Calculated properties

When orthorhombic Zn3PAs in Cmme, No. 67 (at 8 GPa) is calculated with r2SCAN, the computed energy band gap is 0.00 eV.
We ran PBEsol on rock-salt scandium monosulphide in Fm-3m, No. 225 (-1.5% (110) biaxial strain) and found that its computed energy band gap is 0.00 eV. Experiment gives unstrained ScS (Fm-3m) a band gap of 0 eV (metallic, no gap).
When zinc-blende aluminium phosphide in F-43m, No. 216 is calculated with GW (G0W0@PBE), the computed energy band gap is 2.36 eV. As measured, AlP (F-43m) has a band gap of 2.52 eV.
When cubic perovskite strontium titanium oxide (+4.5% (001) biaxial strain, out-of-plane dimension fixed) is calculated with HSE06, the computed energy band gap is 3.08 eV. In experiments on unstrained SrTiO3 (Pm-3m), the band gap is 3.2 eV (powder, photoelectrochemical photocurrent spectrum).
When cubic caesium aluminate (CsAlO2) in Fd-3m, No. 227 is calculated with PBE, the computed energy band gap is 4.50 eV.
When tetragonal PbTiO2S in P4mm, No. 99 is calculated with HSE06, the computed energy band gap is 1.89 eV.
When trigonal ordered WSe1.5Te0.5 in P3m1, No. 156 (under uniaxial strain of -1% in the [11-20] direction) is calculated with GLLB-SC, the computed energy band gap is 1.35 eV.
When monoclinic Cu2GaAlO4 in P2/m, No. 10 (at 2.5 GPa) is calculated with PBE, the computed energy band gap is 1.34 eV. Experimentally, CuAl0.5Ga0.5O2 (alloy, R-3m) at ambient pressure has a band gap of 2.84 eV (optical absorption).
We ran GW (G0W0@PBE) on cubic sodium tetrathioantimonate (Na3SbS4) in I-43m, No. 217 (under uniaxial strain of -1% in the [111] direction) and found that its computed energy band gap is 3.38 eV.
When hexagonal ordered Si0.5Sn0.5 in P63mc, No. 186 (at 2 GPa) is calculated with HSEsol, the computed energy band gap is 0.76 eV.
We ran revPBE on tetragonal ordered Hf0.5Ti0.5O2 in P-4m2, No. 115 and found that its computed energy band gap is 2.45 eV. Experimentally, Hf0.5Ti0.5O2 (orthorhombic, Pbcn) has an optical gap of 3.42 eV (film, annealed, indirect allowed transition, XPS Hf:Ti 0.38:0.62, optical absorption).
We ran AM05 on monoclinic TiMo3Ge8 in Pm, No. 6 (under uniaxial strain of -3% in the [100] direction) and found that its computed energy band gap is 0.00 eV.
We ran GW (G0W0@PBE) on RbBr in Pm-3m and found that its computed energy band gap is 6.89 eV. Experimentally, RbBr (rock salt, Fm-3m) has a band gap of 7.2 eV (mostly low-temperature values).
We ran HSE06 on tetragonal Sr3HfMn2O9 in P4mm, No. 99 and found that its computed energy band gap is 0.00 eV.
We ran WC on trigonal TaReS4 in P-3m1, No. 164 (at 6 GPa) and found that its computed energy band gap is 0.00 eV.
When tetragonal HfSn3Se8 in P-4m2, No. 115 (at 2 GPa) is calculated with PBE, the computed energy band gap is 0.00 eV.
We ran GW (G0W0@LDA) on wurtzite InP in P63mc (+2.25% shear strain between [11-20] and [1-100]) and found that its computed energy band gap is 0.96 eV. When InP (P63mc) is measured, the band gap is 1.42 eV (nanostructure, 300 K, photoluminescence).
We ran PBE+D3(BJ) on a two-dimensional structure of SnSSe (in-plane εxx = εyy = +1.2%) and found that its computed energy band gap is 0.99 eV.
We ran r2SCAN on monoclinic GeSi2O6 in C2, No. 5 (same cell size and shape as SnSi2O6) and found that its computed energy band gap is 4.99 eV.
We ran r2SCAN+rVV10 on monoclinic zirconium triselenide (ZrSe3) in P21/m, No. 11 (under uniaxial strain of -1% in the [010] direction) and found that its computed energy band gap is 0.51 eV. When unstrained ZrSe3 (P21/m) is measured, the band gap is 1.1 eV (single crystal, 295 K, optical absorption).
When tolbachite (CuCl2) in C2/m is calculated with LDA, the computed energy band gap is 0.20 eV.
When rutile germanium oxide is calculated with PBE, the computed energy band gap is 1.23 eV. Experimentally, it has a band gap of 4.68 eV (rutile).
We ran PBE+D3(BJ) on trigonal InAl5N5Sb in P3m1, No. 156 (+1% (0001) biaxial strain) and found that its computed energy band gap is 0.00 eV.
We ran HSE06@PBE on defect chalcopyrite cadmium indium telluride and found that its computed energy band gap is 1.40 eV. When CdIn2Te4 (I-4) is measured, the band gap is 1.27 eV (optical absorption).